{"compound": "BiMnLi", "space_group": "P4/nmm, no. 129", "method": "DFT (r2SCAN)", "largest atomic moment [μB]": 4.16, "magnetisation [T]": 0.00}
{"compound": "MnCoCuF₆", "space_group": "C2/c, no. 15", "method": "r2SCAN+U", "density [g/cm³]": 4.56, "energy above competing phases [meV/atom]": 57}
{"compound": "thallium monoiodide (TlI)", "space_group": "R3̄, no. 148", "method": "r2SCAN+rVV10", "density [g/cm³]": 6.78, "energy above competing phases [meV/atom]": 49, "cohesive energy [eV/atom]": 2.58, "expt.": "TlI (Cmcm): density = 7.1 g/cm³ (298 K), cohesive energy = 425 kJ/mol (heats of formation)"}
{"compound": "Ti₂SrO₄", "space_group": "Cmcm, no. 63", "method": "r2SCAN+U", "net moment [μB per atom]": 0.0}
{"compound": "Ta₂ZrB₆", "space_group": "P6₃/mmc, no. 194", "system": "compare: mixture", "method": "PBE against the same mixture", "energy in PBE above the mixture of its competing phases [meV per atom]": 23}
{"compound": "Co₃Re₂TiP₃", "space_group": "Amm2, no. 38", "method": "DFT (r2SCAN)", "largest atomic moment [μB]": 0.93, "magnetisation [T]": 0.22, "size of the spin polarisation at Fermi level [%]": 63, "lead of parallel spins over the best other order [meV per magnetic atom]": 19}
{"compound": "LiAg2InF6", "space_group": "Fm-3m", "method": "DFT (r2SCAN)", "net moment [μB per atom]": 0.0}
{"compound": "TcTiMn₂O₆", "space_group": "R3̄, no. 148", "method": "r2SCAN+U", "energy of formation [eV per atom]": -2.4}
{"compound": "Ga₂Fe₂Lu", "space_group": "I4/mmm, no. 139", "method": "DFT (r2SCAN)", "remark": "the magnetic order is undecided", "largest atomic moment [μB]": 2.58, "magnetisation [T]": 0.64, "size of the spin polarisation at Fermi level [%]": 10, "lead of parallel spins over the best other order [meV per magnetic atom]": 1.8}
{"compound": "Sn₂InCsTe₆", "space_group": "P1, no. 1", "method": "hybrid DFT (HSE06)", "computed least direct gap [eV]": 1.77}
{"compound": "TcRb₂Br₆", "space_group": "Fm3̄m, no. 225", "method": "r2SCAN+rVV10", "energy of formation [eV per atom]": -1.3}
{"compound": "Al2VO4(PO4)", "space_group": "C2", "method": "r2SCAN+U", "energy of formation [eV per atom]": -2.8}
{"compound": "BeK₂Cs₂P₂", "space_group": "R3̄m, no. 166", "method": "hybrid DFT (HSE06)", "computed band gap [eV]": 2.0}
{"compound": "Bi₂InCa₃Ba₃", "space_group": "P6̄2m, no. 189", "system": "pH: 7", "method": "a Pourbaix diagram (r2SCAN+rVV10, with tabulated energies of ions and oxides)", "driving force to decompose in water at pH 7 and 0 V [eV per atom]": 2.74, "share of its atoms other than O and H that dissolve or leave as gas at pH 7 and 0 V [%]": 67, "volume of the solids with oxygen that it turns into at pH 7 and 0 V, over its own": 0.2}
{"compound": "ZnRbP₃O₉", "space_group": "R32, no. 155", "method": "DD-r2SCANH with spin-orbit coupling", "computed band gap [eV]": 9.8}
{"compound": "GaIrRuMn", "space_group": "F4̄3m, no. 216", "method": "DFT (r2SCAN)", "density [g/cm³]": 12.82, "energy above competing phases [meV/atom]": -30, "cohesive energy [eV/atom]": 5.32, "states at Fermi level [per eV per atom]": 0.51}